Computed values

Formula & Symmetry & Case & Method & Result & measured \\
\hline
NiAs-type CrSb & P63/mmc & (10-10) biaxial strain, ε = +3.6% & WC & density of states within about 0.2 eV of the Fermi energy 0.534 states/eV per atom; mean carrier speed at the Fermi energy 4.681 10⁵ m/s; near-EF spin polarization 40.58 %; largest single-site spin moment (m_max) 3.115 μ_B & unstrained CrSb (hexagonal, P63/mmc): ordered moment = 2.7 μB (for Cr, neutron diffraction) \\
L21 Co2MnSi & - & - & LDA & B0 263 GPa & - \\
AuAg & Pm & - & GGA-PBEsol & calculated Eg 0.0 eV & - \\
PtPdTe2Se2 & Pm & uniaxial strain ∥ [010]: +1.2% & MACE-MPA-0 (machine-learned potential) & volume 24 Å^3/atom & - \\
orthorhombic perovskite BaTiO3 & - & (001) biaxial strain, ε = +1% & GW (G0W0@PBE) & calculated Eg 3.7 eV & BaTiO3 (P4mm): band gap = 3.3 eV (n-type) \\
3R-MoS2 & R3m & at a pressure of 1 GPa & PET-OMat-S+D3(BJ) (machine-learned potential) & volume 17 Å^3/atom & MoS2 (R3m) at ambient pressure: volume = 17.73 Å³/atom (diffraction) \\
ZrVSi2 & R-3m & - & GGA-PBE & c-axis resistivity–mean free path product 14.91 10⁻¹⁶ Ω m² & - \\
Hf3SnO8 & Pm-3m & - & r2SCAN+rVV10 & me* 0.32 mₑ & - \\